Computed values

In experiments on Fe3O4 (Fd-3m), the saturation moment per atom is 0.586 μB (magnetite, 0 K). magnetite (Fe3O4) (Fd-3m) was studied in DFT-LDA, where its net magnetic moment μ equals 0.6 μB/atom.

AgCuCo (I4mm) (at 3 GPa) was studied in r2SCAN meta-GGA, where its net magnetic moment μ equals 0.6 μB/atom.

VNbO₄ (I-4m2) (FM) was studied in HSEsol, where its net magnetic moment μ equals 0.3 μB/atom.

Within DFT (PBEsol), Hf₂Ru₂VN₅ (I4/mmm) (using the Hf₂Ti₂VN₅ cell parameters) is found to have a net magnetic moment μ of 0.1 μB/atom.

V₃BiO₄F₆ (I4/mmm) was studied in r2SCAN meta-GGA, where its net magnetic moment μ equals 0.0 μB/atom.

Within DFT (PBEsol), a two-dimensional crystal of TiVSnS₆ (both in-plane lattice constants changed by +2%) is found to have a net magnetic moment μ of 0.1 μB/atom.

CrGeTe₂ (Pnnm) ((001) biaxial strain, ε∥ = +1.6%, ε⊥ = 0) was studied in DFT (PBE), where its net magnetic moment μ equals 1.0 μB/atom.

VHfCN (P4/mmm) (+2% (001) biaxial strain) was studied in DFT (PBE) (remark: doubtful), where its net magnetic moment μ equals 0.1 μB/atom.

TiVO₄ (Cmmm) (+1.6% (100) biaxial strain) was studied in DFT (PBEsol), where its net magnetic moment μ equals 0.2 μB/atom.

Within r2SCAN meta-GGA, Cr₂As (P4/nmm) (-2% (001) biaxial strain) (remark: doubtful) is found to have a net magnetic moment μ of 0.0 μB/atom.

LaNdO₃ (P3m1) (+0.5% (0001) biaxial strain) was studied in DFT (PBE), where its net magnetic moment μ equals 0.6 μB/atom.

In the lab, unstrained VBO3 (R-3c) shows a net moment of 0.362 μB/atom (from static magnetisation). Within DFT (PBEsol), VBO3 (R-3c) (on the lattice of CrBO3) is found to have a net magnetic moment μ of 0.4 μB/atom.

MgGe2TiTe5 (P3m1) (+1.5% shear strain between [1-100] and [0001]) was studied in rev-vdW-DF2, where its net magnetic moment μ equals 0.0 μB/atom.

HfTiFe₂H₂ (Amm2) was studied in DFT (PBE), where its net magnetic moment μ equals 0.1 μB/atom.

InFeO₃ (R32) (+3% strain along the [0001] axis, no transverse cell relaxation) was studied in DFT (PBE), where its net magnetic moment μ equals 0.0 μB/atom.

Experimentally, LaFeO3 (orthorhombic perovskite, Pnma) has a saturation moment per atom of 0.0088 μB (single crystal, in a saturating field, weak ferromagnetic moment of canted antiferromagnet). Within PBE+U, LaFeO3 (Pm-3m) is found to have a net magnetic moment μ of 1.0 μB/atom.

Within WC, Fe₃GaB (Pm-3m) (using the Fe₃GaN cell parameters) is found to have a net magnetic moment μ of 0.8 μB/atom.

K₃FeSi₂O₇ (P6₃/mmc) was studied in PBE+U, where its net magnetic moment μ equals 0.4 μB/atom.

KLaMnO₃ (C2/m) was studied in r2SCAN meta-GGA, where its net magnetic moment μ equals 0.0 μB/atom.

Within DFT (PBE), L12 Fe₃Ni (Pm-3m) (ε_[001] = -1%, uniaxial) is found to have a net magnetic moment μ of 1.7 μB/atom.

RbScMnF₆ (Imma) was studied in PBE+U, where its net magnetic moment μ equals 0.0 μB/atom.

Within DFT (PBE), Fe₆As₂P (Imm2) is found to have a net magnetic moment μ of 1.0 μB/atom.

Cu₂CoSiO₄ (Pmn2₁) was studied in PBE+U, where its net magnetic moment μ equals 0.4 μB/atom.

Within WC, MnZr₂MoB₈ (Pmmm) is found to have a net magnetic moment μ of 0.3 μB/atom.